Calculated properties

Mn₃HgS₂Te₂ (space group R3m)
functional: PET-OMat-S (machine-learned potential)
remark: not the ground state
atomic volume: 27.8 A^3/atom

Al₄P₂BiSb (space group P4̄m2)
functional: DFT-PBEsol
atomic volume: 25.0 A^3/atom

cadmium vanadium telluride CdV₂Te₄ (space group C2/m)
functional: DFT (LDA)
atomic volume: 24.9 A^3/atom

La₂TeS (space group R3̄m)
functional: r2SCAN+rVV10+SOC
atomic volume: 29.3 A^3/atom

bcc Ta
functional: r2SCAN+SOC
atomic volume: 18.1 A^3/atom
observed: volume = 18.01 Å³/atom (diffraction)

AlMgNS (space group P4/mmm)
functional: DFT-PBEsol
atomic volume: 12.6 A^3/atom

intermetallic NbRu₃ (space group I4/mmm)
functional: PET-OMat-S (machine-learned potential)
atomic volume: 14.9 A^3/atom

ScGaAlN3 (space group P3m1), -0.75% biaxial strain in the (0001) plane
functional: TM
atomic volume: 9.6 A^3/atom

intermetallic IrNi (space group R3̄m)
functional: MACE-MPA-0 (machine-learned potential)
atomic volume: 12.9 A^3/atom

bismuth iron oxide BiFeO₃ (space group R3̄c)
functional: SevenNet-0 (machine-learned potential)
atomic volume: 12.2 A^3/atom
observed: BiFeO3 (R3c): volume = 12.46 Å³/atom (298 K, diffraction)

LaBa₂AsO₆ (space group Fm3̄m)
functional: SOGGA
atomic volume: 14.6 A^3/atom

Pb₂CGe (space group P6₃mc)
functional: PET-MAD-S 1.6 (machine-learned potential)
atomic volume: 25.3 A^3/atom